{"formula": "beta-TaNO", "sg": "P21/c", "xc": "GGA-PBE", "calculated Eg^dir [eV]": 2.151, "experiment": "smallest direct gap = 2.67 eV (powder, optical)"}